With PET-OMat-S (machine-learned potential), we obtain for PtRh4Al5 (space group P4/m) a compression modulus of 187 GPa.

Calculations on Fe2Co3Ni (space group P3m1) with MACE-MPA-0 (machine-learned potential) yield a compression modulus of 159 GPa.

In the lab, HfGeO4 (I41/a) shows a bulk modulus of 242 GPa (high-pressure angle-dispersive powder X-ray diffraction). With SevenNet-0 (machine-learned potential), we obtain for HfGeO4 (space group P-421m) a compression modulus of 198 GPa.

With MACE-MPA-0 (machine-learned potential), we obtain for MgRh4O8 (space group R3m) a compression modulus of 114 GPa.

With SevenNet-l3i5 (machine-learned potential), we obtain for Ba2ZrSnO6 (space group P4/mmm) a compression modulus of 147 GPa.

Calculations on TaSbO5 (space group Pmc21) with PET-OMat-S (machine-learned potential) yield a compression modulus of 180 GPa.

Calculations on H2CdSiO4 (space group Pm) with MACE-MPA-0 (machine-learned potential) yield a compression modulus of 125 GPa.

With MACE-MPA-0 (machine-learned potential), we obtain for NiAg11Sn3Sb (space group Pm) a compression modulus of 68 GPa.